Simulation summary

With GGA-PBEsol, we obtain for RhAsSe (P2$_1$3) ((111) plane strained biaxially by -0.75%) a static dielectric constant of 26.0.
Calculations on RbAlAsH (P3m1) with GGA-PBEsol yield a static dielectric constant of 9.6.
Calculations on Ga2CS (I-42d) (-3.6% biaxial strain in the (100) plane, other dimensions held) with GGA-PBEsol yield a static dielectric constant of 12.0.
With r²SCAN, we obtain for Mg$_2$SiTe$_3$Se (Cm) a static dielectric constant of 7.8.
With GGA-PBEsol, we obtain for NaICl$_2$ (P6$_3$/mmc) a static dielectric constant of 7.1.
With GGA-PBEsol, we obtain for cristobalite-type germanium(IV) oxide (P4$_1$2$_1$2) (uniaxial [100] strain of +0.75%) a static dielectric constant of 5.7. Experiment gives unstrained GeO2 (P42/mnm) a static permittivity of 14.5 (single crystal, in the basal plane, infrared reflectance).
Calculations on Ba$_5$SSe$_4$ (Immm) (uniaxial [010] strain of +1.6%) with GGA-PBEsol yield a static dielectric constant of 14.9.
With r2SCAN+D3(BJ)-ATM, we obtain for KGaO2 (P63/mmc) a static dielectric constant of 10.8.
Calculations on Mg$_2$Zn$_3$Se$_4$Te (Imm2) with r²SCAN yield a static dielectric constant of 8.6.
Calculations on LiVF6 (C2/m) with GGA-PBEsol yield a static dielectric constant of 8.0.
With GGA-PBEsol, we obtain for K2Li2ZrSe4 (C222) a static dielectric constant of 11.6.
With GGA-PBEsol, we obtain for LaLu$_3$N$_2$Se$_2$F$_2$ (Cm) ((010) plane strained biaxially by +0.5%) a static dielectric constant of 15.4.